With DFT-r2SCAN, we obtain for MgGeTeO6 (space group P42nm, no. 102) an ion-clamped dielectric constant (r²SCAN) of 3.89.
Calculations on AgAcSe2 (space group P21/c, no. 14) with DFT-r2SCAN yield an ion-clamped dielectric constant (r²SCAN) of 7.59.
With DFT-r2SCAN, we obtain for AlTlSiO4 (space group P21/c, no. 14) an ion-clamped dielectric constant (r²SCAN) of 3.13.
Calculations on Li2O (space group Pnma, no. 62) with DFT-r2SCAN yield an ion-clamped dielectric constant (r²SCAN) of 2.87. Measurements on Li2O (Fm-3m) find an electronic permittivity of 2.68 (infrared reflectivity).
With DFT-r2SCAN, we obtain for HfSrN2 (space group P4/nmm, no. 129) an ion-clamped dielectric constant (r²SCAN) of 6.00.
Calculations on ZnGa2S4 (space group P-42m) with DFT-r2SCAN yield an ion-clamped dielectric constant (r²SCAN) of 5.55.
With DFT-r2SCAN, we obtain for K2TeO3 (space group P-3, no. 147) an ion-clamped dielectric constant (r²SCAN) of 2.66.
Calculations on Mo2Zn3O9 (space group P21/m, no. 11) with DFT-r2SCAN yield an ion-clamped dielectric constant (r²SCAN) of 3.49.
Calculations on Cd2O3H2 (space group P-3m1, no. 164) with DFT-r2SCAN yield an ion-clamped dielectric constant (r²SCAN) of 3.96.
With DFT-r2SCAN, we obtain for In5AgS8 (space group F-43m, no. 216) an ion-clamped dielectric constant (r²SCAN) of 7.01.
With DFT-r2SCAN, we obtain for walstromite (Ca2BaSi3O9) an ion-clamped dielectric constant (r²SCAN) of 2.88.
Calculations on PbC4O4 (space group I4/mcm) with DFT-r2SCAN yield an ion-clamped dielectric constant (r²SCAN) of 4.44.
With DFT-r2SCAN, we obtain for AgMgInSe3 (space group C2221) an ion-clamped dielectric constant (r²SCAN) of 6.26.
With DFT-r2SCAN, we obtain for GaZnPS (space group R3m, no. 160) an ion-clamped dielectric constant (r²SCAN) of 7.21.
With DFT-r2SCAN, we obtain for ZnCuAgSiTe4 (space group I-4, no. 82) an ion-clamped dielectric constant (r²SCAN) of 10.79.
With DFT-r2SCAN, we obtain for Bi2Ca4O9 (space group P-3c1, no. 165) an ion-clamped dielectric constant (r²SCAN) of 4.05.
With DFT-r2SCAN, we obtain for WTl6O12 (space group R-3, no. 148) an ion-clamped dielectric constant (r²SCAN) of 6.89.
Calculations on AlSe (space group P63/mmc, no. 194) with DFT-r2SCAN yield an ion-clamped dielectric constant (r²SCAN) of 5.90.
Calculations on hexagonal Ga2S3 (space group P61) with DFT-r2SCAN yield an ion-clamped dielectric constant (r²SCAN) of 5.46. When Ga2S3 (γ, F-43m) is measured, the electronic permittivity is 5.8 (298 K, infrared reflectivity).
Calculations on GaSc3O6 (space group Cmc21, no. 36) with DFT-r2SCAN yield an ion-clamped dielectric constant (r²SCAN) of 4.38.